Simulation summary

Task: estimate the MS2 result for AlB2-type titanium diboride (P6/mmm, #191).
Answer: volume 8.5 Å³ per atom
In experiments on it, the volume is 8.55 Å³/atom (diffraction).

Q: What does r2SCAN+D3 give for triclinic Tl4Ta2S11 (P-1, #2)?
A: The volume is 25.6 Å³ per atom.
Experiment gives Tl4Ta2S11 (P-1) a volume of 25.74 Å³/atom (diffraction).

Q: What does vdW-DF3-opt2 give for perovskite YTiO3 (Pnma)?
A: The volume is 11.4 Å³ per atom.
When it is measured, the volume is 11.55 Å³/atom (293 K, diffraction).

Task: estimate the MACE-MPA-0 (a learned potential that was trained on PBE), at its own relaxed structure and not DFT's result for tetragonal YAu2 (I4/mmm, #139).
Answer: volume 21.5 Å³ per atom